Calculated properties

PBE predicts that orthorhombic Sc2InN3 (space group Immm, #71) (uniaxial strain ∥ [100]: -1.2%) has a mean atomic volume of 11.9 A^3/atom.
SevenNet-0 (machine-learned potential) predicts that trigonal silver aluminum telluride (AgAlTe2) (space group P3m1, #156) has a mean atomic volume of 32.1 A^3/atom. In experiments on AgAlTe2 (I-42d), the volume is 29.31 Å³/atom (diffraction).
PBE+D3(BJ) predicts that Mo2S2SeTe (space group P3m1) has a mean atomic volume of 19.3 A^3/atom.
PBE predicts that orthorhombic MoCr3O8 (space group Cmmm, #65) (P = 3 GPa) has a mean atomic volume of 10.1 A^3/atom.
LDA gives CuPt-ordered Ga2SbAs a mean atomic volume of 25.0 A^3/atom.
PET-OMat-S (machine-learned potential) predicts that β′-NbRu has a mean atomic volume of 16.1 A^3/atom. Experiment gives it a volume of 15.88 Å³/atom (diffraction).
PBEsol gives tetragonal Ba3ZrTi2Se9 (space group P4mm, #99) (+2.4% (100) biaxial strain) a mean atomic volume of 26.6 A^3/atom.
SevenNet-l3i5 (machine-learned potential) predicts that Hf3Ti5N8 (space group P4/mmm) has a mean atomic volume of 10.5 A^3/atom.
PBEsol gives K2AgInCl6 (space group Fm-3m) a mean atomic volume of 27.0 A^3/atom.
PBE gives orthorhombic FeAg12Cd3 (space group Pmm2, #25) a mean atomic volume of 18.1 A^3/atom.
CHGNet 0.3.0 (machine-learned potential) predicts that monoclinic Ti5NbN6 (space group C2/m, #12) (-1.5% (001) biaxial strain) has a mean atomic volume of 9.7 A^3/atom.
PBEsol predicts that monoclinic MgZnSi2O6 (space group Cm, #8) has a mean atomic volume of 10.2 A^3/atom.
PBE+D3(BJ) gives PbHgS2 (space group R3m) (at 6 GPa) a mean atomic volume of 21.6 A^3/atom.
PBE gives Ta3Co8Al (space group R3m) a mean atomic volume of 12.5 A^3/atom.
LDA gives R-niobium pentoxide (+2% (001) biaxial strain) a mean atomic volume of 14.0 A^3/atom. When unstrained Nb2O5 (C2/m) is measured, the volume is 14.64 Å³/atom (diffraction).
SevenNet-l3i5 (machine-learned potential) predicts that tetragonal cadmium orthosilicate (Cd2SiO4) (space group I4/mmm, #139) has a mean atomic volume of 10.8 A^3/atom.
PBEsol predicts that cubic Laves phase Au2Na (uniaxial strain ∥ [110]: +1.5%) has a mean atomic volume of 20.3 A^3/atom. Experimentally, unstrained Au2Na (Fd-3m) has a volume of 20.16 Å³/atom (diffraction).
Stillinger-Weber (force field) gives orthorhombic Zn3SeTe2 (space group C222, #21) a mean atomic volume of 26.5 A^3/atom.
PBE gives hexagonal TaMoN2 (space group P-6m2, #187) a mean atomic volume of 10.6 A^3/atom.
MACE-MPA-0 (machine-learned potential) gives monoclinic Mn3Ni3Sn2 (space group Pm, #6) (uniaxial strain ∥ [100]: +1.2%) a mean atomic volume of 14.3 A^3/atom.
MACE-MPA-0 (machine-learned potential) predicts that rhombohedral Cd2SSe (space group R-3m, #166) has a mean atomic volume of 22.3 A^3/atom.
MACE-MPA-0 (machine-learned potential) gives Mg6HgS7 (space group R-3m) a mean atomic volume of 18.5 A^3/atom.
MACE-MPA-0 (machine-learned potential) gives trigonal CrPtSe2 (space group P-3m1, #164) a mean atomic volume of 19.1 A^3/atom.
PBEsol predicts that trigonal Si3CGe2 (space group P3m1, #156) (+1% (0001) biaxial strain) has a mean atomic volume of 17.7 A^3/atom.